According to DFT-PBEsol, a CoPt3(110) slab (P4/mmm, no. 123) (5.8 Å film) has a magnetic moment per atom of 0.71 Bohr magnetons per atom.
At the DFT (LDA) level, a ScFe4As2(100) slab (P42/mnm, no. 136) (3.5 Å film) shows a magnetic moment per atom of 1.22 Bohr magnetons per atom.
According to DFT-r2SCAN, Y2FeAl2Ga4 (I4/mmm) has a magnetic moment per atom of 0.23 Bohr magnetons per atom.
At the DFT-r2SCAN level, a Ru2CoAg(11-20) slab (P3m1, no. 156) (4.0 Å film) shows a magnetic moment per atom of 0.80 Bohr magnetons per atom.
At the WC level, FePd5Cu6 (Immm) shows a magnetic moment per atom of 0.32 Bohr magnetons per atom.
According to HISS, a (010) film of MnB4 (about 11 Å thick, with C for the outermost B) (remark: doubtful) has a magnetic moment per atom of 0.30 Bohr magnetons per atom.
According to DFT-r2SCAN, a sheet of Ag2MoBr6 (R-3) (1 layer) has a magnetic moment per atom of 0.22 Bohr magnetons per atom.
At the AM05 level, a TaCrAlC(10-10) slab (P63mc, no. 186) (5.1 Å film) shows a magnetic moment per atom of 0.45 Bohr magnetons per atom.
According to TM, TaTiMn4Al2 (P4/mmm, no. 123) (remark: doubtful) has a magnetic moment per atom of 0.62 Bohr magnetons per atom.
At the rVV10 level, DySBr (Pmmn, no. 59) shows a magnetic moment per atom of 1.67 Bohr magnetons per atom.
At the DFT-r2SCAN level, Heusler MnCo2Si (Fm-3m) shows a magnetic moment per atom of 1.25 Bohr magnetons per atom. In the lab, it shows a saturation moment per atom of 1.25 μB (Heusler L2_1, low temperature magnetometry).
According to DFT-PBEsol, a FeCuO(110) slab (P4/nmm, no. 129) (8.0 Å film) (remark: not the ground state) has a magnetic moment per atom of 1.19 Bohr magnetons per atom.
At the DFT-PBEsol level, a Co2PtNi3Al6(100) slab (P2/m, no. 10) (18.3 Å film) shows a magnetic moment per atom of 0.06 Bohr magnetons per atom.
According to HSE12s, KGdTe4 (P4/nbm, no. 125) has a magnetic moment per atom of 1.17 Bohr magnetons per atom.
At the DFT-r2SCAN level, Co5Pt6Ni (Immm, no. 71) shows a magnetic moment per atom of 1.11 Bohr magnetons per atom.
At the DFT-r2SCAN level, a RuIr3Co(100) slab (C2/m, no. 12) (9.7 Å film) shows a magnetic moment per atom of 0.42 Bohr magnetons per atom.